{"formula": "AgNCS", "sg": "P21/m", "xc": "DFT-LDA", "remark": "doubtful: it includes the strain energy of another functional's geometry", "formation energy [eV/atom]": 0.30, "measured": "AgNCS (C2/c): formation enthalpy 88 kJ/mol, or 0.228 eV/atom (298 K)"}
{"formula": "TiGeO4", "sg": "I-4m2", "xc": "RPA@r2SCAN", "formation energy [eV/atom]": -2.47}
{"formula": "TaRuBi", "sg": "F-43m", "xc": "SCAN+rVV10", "formation energy [eV/atom]": -0.11}
{"formula": "Sr2AlNbO6", "sg": "I4/m", "xc": "MS1", "remark": "doubtful", "formation energy [eV/atom]": -3.15}
{"formula": "Cu2In3", "sg": "P-3m1", "xc": "BEEF-vdW", "formation energy [eV/atom]": 0.07}
{"formula": "Cs2AcLaSe4", "sg": "P2/m", "xc": "PET-MAD-S 1.6 (machine-learned potential)", "formation energy [eV/atom]": -2.09}
{"formula": "KN3 (potassium azide)", "sg": "R-3m", "xc": "PET-OMAD-S (machine-learned potential)", "formation energy [eV/atom]": -0.25, "measured": "KN3 (I4/mcm): formation enthalpy -0.33 kcal/mol"}
{"formula": "K2B2ZrO6", "sg": "R-3m", "xc": "MACE-MPA-0 (machine-learned potential)", "formation energy [eV/atom]": -2.75}
{"formula": "CsRbH2Cl4", "sg": "I422", "xc": "DFT (PBEsol)", "formation energy [eV/atom]": -1.36}
{"formula": "LiLaSTe", "sg": "P3m1", "xc": "DFT (r2SCAN)", "formation energy [eV/atom]": -1.89}
{"formula": "AgCuHgGeSe4", "sg": "I-4", "xc": "DFT-LDA", "remark": "doubtful: it includes the strain energy of another functional's geometry", "formation energy [eV/atom]": -0.13}
{"formula": "SrAuSb", "sg": "P-6m2", "xc": "DFT (r2SCAN)", "formation energy [eV/atom]": -0.98}
{"formula": "Sr2Ca4P3At3", "sg": "C2/m", "xc": "DFT (PBEsol)", "formation energy [eV/atom]": -1.41}
{"formula": "AlAsS4", "sg": "I-4", "xc": "optB88-vdW", "remark": "doubtful: it includes the strain energy of another functional's geometry", "formation energy [eV/atom]": -0.56}
{"formula": "Mo2IrNi", "sg": "Pmmm", "xc": "hybrid DFT (HSE06)", "remark": "doubtful: it includes the strain energy of another functional's geometry", "formation energy [eV/atom]": -0.11}
{"formula": "SrSnAs", "sg": "Cmcm", "xc": "hybrid DFT (HSE06)", "remark": "doubtful: it includes the strain energy of another functional's geometry", "formation energy [eV/atom]": -0.61}